Simulation summary

Compound & Space group & System & experiment & Functional & Result \\
\hline
CuGaGe2As4 & Pmn21 & - & - & r²SCAN & E_form -0.1 eV per atom \\
LuCo3Cu2 & P6/mmm & double counting: fixed, kelvin: 600 & - & PBEsol+DMFT at 600 K with a fixed double counting & magnetic-ion share of the DMFT DOS at the gap edge where that share is smaller (0 if gapless or if a wide band sets the gap) 0.0 % \\
jeppeite (potassium hexatitanate) & - & - & - & r²SCAN+rVV10 & bulk modulus B 131 GPa \\
LiCr5S8 & C2/m & - & - & r²SCAN & E_form -1.0 eV per atom \\
CaY2S4 & Fd-3m & - & - & r²SCAN & E_form -2.4 eV per atom \\
PdPtGe & P4/nmm & - & - & r²SCAN & V/N 16 Å³/atom \\
FrRa2SbBr2 & P-3m1 & - & - & r²SCAN+rVV10 & V/N 47 Å³/atom \\
Y2GeI2 & R-3m & - & - & HSE06 & theoretical min. direct gap 1.04 eV \\
MnS3 & Im-3 & - & - & PBE & total magnetic moment per atom 0.1 μ_B/atom \\
Mn2Be17 & P-6m2 & - & - & r²SCAN & largest atomic magnetic moment 2.47 μB; saturation magnetic polarisation Js 0.00 T; spin polarization ratio at the Fermi energy (absolute value) 0.0 %; energy gain of the FM state over the most stable alternative spin configuration -12 meV per magnetic atom \\
ordered Sr0.75Ca0.25Si2 & R32 & - & - & r²SCAN & G-modulus 32.8 GPa; Young modulus 84 GPa \\
NdMnSbO & P4/nmm & - & - & r²SCAN & V/N 21 Å³/atom \\
CeCrOsO6 & P2_1/c & - & - & r²SCAN+U & total magnetic moment per atom 0.0 μ_B/atom \\
LiCuS & P4/nmm & - & - & r²SCAN+rVV10 & E_form -0.8 eV per atom \\
beta-tin selenide & Cmcm & - & formation enthalpy = -0.49 eV/atom (β, 298 K) & vdW-DF-cx & E_form -0.4 eV per atom \\
thortveitite-type magnesium pyrophosphate & - & - & volume = 10.69 Å³/atom (diffraction) & HSE06 & V/N 11 Å³/atom \\
sinoite (disilicon dinitride oxide) & - & - & - & r²SCAN & theoretical electronic band gap 5.6 eV \\
Cs4NiO2Br3 & P2_1/m & - & - & HSE06 & Eg^HSE06 3.10 eV \\
ReCo & Pmma & - & - & PBE & density 16.23 g/cc; decomposition energy (negative if stable) -32 meV atom⁻¹; cohesive energy of the solid 6.51 eV per atom; N(EF) 0.86 per eV per atom \\
LaOF (lanthanum oxyfluoride) & P4_2/mmc & - & - & HSE06 & theoretical electronic band gap 6.1 eV \\
Ta3C2N & P6_3/mmc & - & - & r²SCAN & density 14.51 g/cc; decomposition energy (negative if stable) 107 meV atom⁻¹; cohesive energy of the solid 8.12 eV per atom; N(EF) 0.36 per eV per atom \\
LaWMo3N5 & P4mm & - & - & r²SCAN & density 9.10 g/cc; cohesive energy of the solid 6.09 eV per atom; N(EF) 0.27 per eV per atom \\
NaSbO3 (sodium antimonate) & Cmcm & - & NaSbO3 (ilmenite, R-3): band gap = 3.6 eV & r²SCAN & theoretical min. direct gap 2.72 eV \\
LiMnFeO4 & Imma & - & - & PBE & density 4.41 g/cc; decomposition energy (negative if stable) 32 meV atom⁻¹; cohesive energy of the solid 4.94 eV per atom \\